DFT results

DFT-PBE predicts that RuTiO<sub>4</sub> (Cmmm) has a volume of 11 Å3/atom.
DFT-PBE predicts that HfO2 (P42/nmc) (remark: doubtful) has a mean NN distance of 2.081 Å.
MACE-MPA-0 (machine-learned potential) predicts that Ga<sub>3</sub>InCd<sub>2</sub>O<sub>8</sub> (R-3m) has a C<sub>44</sub> of 41.87 GPa.
DFT-PBE gives BaMnSb2 (I4/mmm) a highest spin moment of any atom of 4.393 Bohr magnetons. Experimentally, it has an ordered moment of 3.95 μB (for Mn, at 4 K, by neutron diffraction, on a single crystal).